Calculated properties

Compound; Space group; Case; Method; ΔH_f [eV per atom]; experimental value
CaB6; Pm-3m; -; rev-vdW-DF2; -0.41; formation enthalpy -28.6 kcal/mol (298 K)
In6S7; P21/m; -; optB86b-vdW; -0.58; -
EuVO4; I41/amd; -; vdW-DF3-opt2; -2.92; -
L12 ErPt3; -; -; optB88-vdW; -1.11; formation enthalpy -370 kJ/mol (give or take 0.019, by direct synthesis calorimetry)
scheelite-type CaMoO4; -; based on the r2SCAN crystal structure; RPA; -2.63; formation enthalpy -1541.4 kJ/mol (single crystal, 298 K)
pyrite CoS2; -; -; revPBE+D3; -0.56; formation enthalpy -33.5 kcal/mol (298 K)
α-CdSO4; Pmn21; -; r2SCAN+D3; -1.56; formation enthalpy -935 kJ/mol (298 K)
rock-salt YbSe; Fm-3m; -; BEEF-vdW; -1.93; formation enthalpy -443.9 kJ/mol (298 K)
CrB-type YSi; -; -; PBE+D3; -0.93; formation enthalpy -0.698 eV/atom (298 K)
KV2O4(IO3)3; Ima2; -; DFT (PBEsol); -1.27; -
B4C; Cm; -; MS2; -0.12; B4C (R-3m): formation enthalpy -71 kJ/mol (298 K)
half-Heusler ZrCoSb; -; -; r2SCANh; -0.73; -
YbAgGe; P-62m; -; DFT (PBEsol); -0.56; -
CaTe2O5; P21/c; -; DFT (PBEsol); -1.69; -
Nb4AlC3; P63/mmc; -; RPBE; -0.55; -
MnNi; P4/mmm; -; revPBE; -0.19; -
α-PdSn2; -; -; DFT (r2SCAN); -0.33; formation enthalpy -150 kJ/mol (at 300 K, by direct drop calorimetry)
wurtzite-derived ZnSiN2; -; -; DFT (r2SCAN); -0.97; -
natisite-type Li2TiGeO5; -; -; DFT (r2SCAN); -2.53; -
β-MnS; -; -; BLYP; -0.76; formation enthalpy -47.6 kcal/mol (β, sphalerite, 298 K)
Ba4Ga4SnSe12; P-421c; -; r2SCAN+rVV10; -1.40; -
AlB2-type YB2; P6/mmm; -; PET-OMATPES (a learned potential that was trained on r2SCAN), at its own relaxed structure and not DFT's; -0.64; -
monoclinic WO2; P21/c; -; revPBE+D3; -1.78; formation enthalpy -590 kJ/mol (monoclinic)
CoP2; P21/c; -; revPBE+D3; -0.70; -